Task: estimate the DFT (r2SCAN) result for tetragonal Nd1 Ni1 P2 Ru1 in P4/nmm.
Answer: mean atomic volume 15.6 Å3/atom

Q: What does r²SCAN+rVV10 give for rock-salt scandium bismuthide in Fm-3m?
A: The mean atomic volume is 26.8 Å3/atom.

Task: estimate the r²SCAN+rVV10 result for monoclinic BaSe2 (barium diselenide) in C2/c.
Answer: mean atomic volume 33.0 Å3/atom
Experiment gives it a volume of 33.10 Å³/atom (diffraction).

Task: estimate the r²SCAN+rVV10 result for tetragonal La2 Sb1 in I4/mmm.
Answer: mean atomic volume 32.5 Å3/atom
In experiments on it, the volume is 32.32 Å³/atom (diffraction).

Task: estimate the r²SCAN+rVV10 result for trigonal Ac1 Cs1 O2 in P-3m1.
Answer: mean atomic volume 23.4 Å3/atom

Q: What does DFT (r2SCAN) give for hexagonal S2 Sn1 Ta1 in P63/mmc?
A: The mean atomic volume is 21.0 Å3/atom.
Measurements on it find a volume of 20.49 Å³/atom (diffraction).

Task: estimate the DFT (r2SCAN) result for PrIr3B2 in P6/mmm.
Answer: mean atomic volume 13.8 Å3/atom
When it is measured, the volume is 13.60 Å³/atom (diffraction).

Q: What does DFT (r2SCAN) give for V in Im-3m?
A: The mean atomic volume is 13.3 Å3/atom.
Experiment gives it a volume of 13.85 Å³/atom (300 K, diffraction).

Q: What does r²SCAN+rVV10 give for rhombohedral Cl3 Hg3 P1 in R-3m?
A: The mean atomic volume is 25.8 Å3/atom.

Task: estimate the DFT (r2SCAN) result for cubic C1 Ti1 Zr1 in F-43m.
Answer: mean atomic volume 15.5 Å3/atom

Task: estimate the DFT (r2SCAN) result for orthorhombic B2 Ir2 Y1 in Fddd.
Answer: mean atomic volume 14.6 Å3/atom
In the lab, it shows a volume of 14.40 Å³/atom (diffraction).

Q: What does r²SCAN+rVV10 give for rhombohedral I2 Sc2 Si1 in R-3m?
A: The mean atomic volume is 28.1 Å3/atom.